First-principles data

MgCa3Si2 [#224] by PBE0 → computed bandgap energy 1.17 eV
SnSi2Ge3 [Imm2] by PBEsol → lattice parameter along the a axis 4.051 Å, unit-cell edge length b 12.14 Å, unit cell dimension c 5.734 Å, density 4.625 g/cm3, avg. NN distance r_NN 2.435 Å, closest contact distance among atoms other than hydrogen 2.401 Å
Hf2CN [#123] by PBE → DOS near E_F (about ±0.4 eV) 0.209 states/eV per atom
Ti2CN(10-10) slab [#166], 4.3 Å thin film by PBEsol → avg. NN distance r_NN 1.962 Å, slab thickness d between the centres of the outermost atoms 3.901 Å, minimum interatomic distance 1.845 Å
Ni2InBi [Pmn21] by r2SCAN → DOS near E_F (about ±0.2 eV) 0.633 states/eV per atom
thorite (ThSiO4), neutral missing Th atom, supercell size: 36 atoms, reference: pure elements by PBEsol → ΔE_f 19.30 eV
WK2O4 [#12] by PET-OMAD-S (machine-learned potential) → volume per atom 18.2 Å^3/atom; vs experiment: volume 18.36 Å³/atom (diffraction)
anti-CdCl2-type Cs2O by LDA → computed E_g^dir 1.358 eV; vs experiment: smallest direct gap 2.2 eV (powder, 4.2 K, optical absorption)